At the HSE06@PBE level, orthorhombic RbTe (#55) (+2.4% uniaxial deformation along [100]) shows a calculated smallest direct gap of 1.701 eV. At the PBEsol level, Mg4Hg3Se3Te4 (R3m) shows a mean atomic volume of 30.9 A^3/atom. According to SevenNet-l3i5 (machine-learned potential), trigonal Pb3Mg3S2Se4 (#164) has a bulk elastic modulus of 56 GPa. At the LDA+U level, trigonal Ce2CN2O2 (#164) shows a mean density of states in a window of roughly ±0.2 eV centred on E_F of 2.111 states/eV per atom, a spin polarization near E_F of 91.50 % and a maximum local spin moment of 0.806 μ_B. At the MACE-MPA-0+D3(BJ) (machine-learned potential) level, trigonal HfSn2S6 (#162) shows a Voigt–Reuss–Hill shear modulus of 24.64 GPa, a Young's modulus E in the Hill approximation of 63.04 GPa, a C11 of 130.8 GPa, a C12 of 46.40 GPa, a C13 of 20.96 GPa and a C33 of 49.48 GPa. According to EAM (force field), tetragonal Cu5AgNi2 (#139) has a bulk elastic modulus of 116 GPa. At the r²SCAN level, tetragonal Co2NbGe2 (#139) shows a mean atomic volume of 13.7 A^3/atom. According to r²SCAN, NiAs-type niobium monosulfide (+1.5% uniaxial deformation along [1-100]) has an average lateral strain of -0.471 %. According to HSEsol, rhombohedral KNaSrCaI6 (#146) (-2% uniaxial deformation along [11-20]) has a calculated band gap E_g of 4.95 eV. According to r²SCAN, triclinic copper(II) tungstate has a mean atomic volume of 11.1 A^3/atom. Experiment gives it a volume of 11.10 Å³/atom (diffraction). According to HSE06, tetragonal GaAl4P5 (#119) (keeping the GaAl4As5 lattice) (remark: doubtful: the result may have an error that comes from the set-up or the analysis) has a Young's modulus E in the Hill approximation of 115.7 GPa, a C13 of 38.30 GPa and a C33 of 119.7 GPa. According to PBEsol, TiTa (Pmmn) has a θ_D^el of 254.9 K.